Simulation summary

AlGaP2O8 (Cm) was studied in DFT-PBEsol (remark: without LO-TO splitting), where its highest Γ-point phonon frequency equals 1194 1/cm. Within DFT-r2SCAN, BeGaAlSe4 (I-4, No. 82) (remark: without LO-TO splitting) is found to have a highest Γ-point phonon frequency of 478 1/cm. CoRh (Amm2, No. 38) was studied in DFT-r2SCAN (remark: doubtful; without LO-TO splitting), where its highest Γ-point phonon frequency equals 245 1/cm. Within DFT-HSE06, SrCaCdAsSb (Cmc21, No. 36) (uniaxial ε_[100] = +2%, ε_⊥ = 0) (remark: without LO-TO splitting) is found to have a highest Γ-point phonon frequency of 211 1/cm. Within PBE0, La2InGaO6 (R-3, No. 148) (remark: without LO-TO splitting) is found to have a highest Γ-point phonon frequency of 688 1/cm. WRh (P4/nmm) was studied in DFT (LDA) (remark: without LO-TO splitting), where its highest Γ-point phonon frequency equals 240 1/cm. InGaB2N4 (I-42m, No. 121) was studied in PET-OMat-S (machine-learned potential) (remark: without LO-TO splitting), where its highest Γ-point phonon frequency equals 895 1/cm. CsCl-type rhodium aluminide ((111)-plane biaxial strain: +2%) was studied in DFT-HSE06 (remark: without LO-TO splitting), where its highest Γ-point phonon frequency equals 300 1/cm. Ca2IrRhN2 (Pmmm) (on the lattice of Sr2IrRhN2) was studied in vdW-DF (remark: without LO-TO splitting), where its highest Γ-point phonon frequency equals 811 1/cm. Cs2La2ZnCdS6 (Amm2, No. 38) was studied in DFT-r2SCAN (remark: without LO-TO splitting), where its highest Γ-point phonon frequency equals 309 1/cm. Hf5C2Ge2Sn (R3m, No. 160) was studied in DFT-r2SCAN (remark: without LO-TO splitting), where its highest Γ-point phonon frequency equals 698 1/cm. rock-salt NaBr (Fm-3m) was studied in DFT-PBEsol (remark: without LO-TO splitting), where its highest Γ-point phonon frequency equals 137 1/cm. Measurements on NaBr (Fm-3m) find a highest zone-centre phonon of 135 cm⁻¹ (film, far-infrared transmission). Within DFT-PBEsol, full-Heusler MnCo2Sn ([110], [001] shear strain component = +3.38%) (remark: without LO-TO splitting) is found to have a highest Γ-point phonon frequency of 265 1/cm. antiperovskite Ti3InN ((001)-plane biaxial strain: -1%) was studied in DFT-PBEsol (remark: without LO-TO splitting), where its highest Γ-point phonon frequency equals 623 1/cm. Within DFT-HSE06, In3Se2S2 (C2/m) (remark: without LO-TO splitting) is found to have a highest Γ-point phonon frequency of 233 1/cm. Within HSE06+D3, PS (C2/c, No. 15) (pressure: 4 GPa) (remark: without LO-TO splitting) is found to have a highest Γ-point phonon frequency of 500 1/cm. Zr3S5Te (P3m1, No. 156) (+3% strain applied along the [11-20] axis) was studied in rVV10 (remark: without LO-TO splitting), where its highest Γ-point phonon frequency equals 314 1/cm. Within MACE-MPA-0 (machine-learned potential), Mg4P6As12S (I-43m) (remark: without LO-TO splitting) is found to have a highest Γ-point phonon frequency of 368 1/cm. Within DFT-PBEsol, TiW2Mo2C5 (P3m1) (remark: without LO-TO splitting) is found to have a highest Γ-point phonon frequency of 729 1/cm. Within DFT-HSE06, YNiAuZn (R3m, No. 160) (+2.25% equibiaxial strain in (0001), other strain components zero) (remark: without LO-TO splitting) is found to have a highest Γ-point phonon frequency of 176 1/cm. Within DFT-PBEsol, K4Cu4SeS3 (Imm2, No. 44) ((010)-plane biaxial strain: -2.4%) (remark: without LO-TO splitting) is found to have a highest Γ-point phonon frequency of 368 1/cm. Within MACE-MPA-0 (machine-learned potential), Sc2S3 (Pbcn) (remark: without LO-TO splitting) is found to have a highest Γ-point phonon frequency of 317 1/cm. Within SevenNet-l3i5 (machine-learned potential), PtAg3 (Pm-3m, No. 221) (pressure: 8 GPa) (remark: without LO-TO splitting) is found to have a highest Γ-point phonon frequency of 186 1/cm. Y2In2GaN5 (R-3m) was studied in DFT-r2SCAN (remark: without LO-TO splitting), where its highest Γ-point phonon frequency equals 599 1/cm. Hg7S2Se2Te3 (R3m, No. 160) was studied in DFT-r2SCAN (remark: without LO-TO splitting), where its highest Γ-point phonon frequency equals 244 1/cm. Sr3GeO (Imma, No. 74) (keeping the Ba3GeO lattice) was studied in DFT-r2SCAN (remark: without LO-TO splitting), where its highest Γ-point phonon frequency equals 245 1/cm. Pd2In3 (P-3m1, No. 164) (+1% strain applied along the [11-20] axis) was studied in HISS (remark: doubtful: differences from other cells or methods may come from unequal k-meshes, smearings or other settings; without LO-TO splitting), where its highest Γ-point phonon frequency equals 190 1/cm. NaSnH (P21/m, No. 11) was studied in DFT-HSE06 (remark: without LO-TO splitting), where its highest Γ-point phonon frequency equals 1466 1/cm. Within DFT-r2SCAN, LaIrGe3 (I4mm, No. 107) (remark: without LO-TO splitting) is found to have a highest Γ-point phonon frequency of 252 1/cm. Within DFT-PBEsol, W2Nb (Cmcm, No. 63) ((100)-plane biaxial strain: +2.4%) (remark: without LO-TO splitting) is found to have a highest Γ-point phonon frequency of 241 1/cm. Within DFT-r2SCAN, ZnHg4SSe4 (Imm2, No. 44) (remark: without LO-TO splitting) is found to have a highest Γ-point phonon frequency of 251 1/cm. Within rVV10, Hf3PtSe8 (P-3m1, No. 164) (remark: without LO-TO splitting) is found to have a highest Γ-point phonon frequency of 218 1/cm.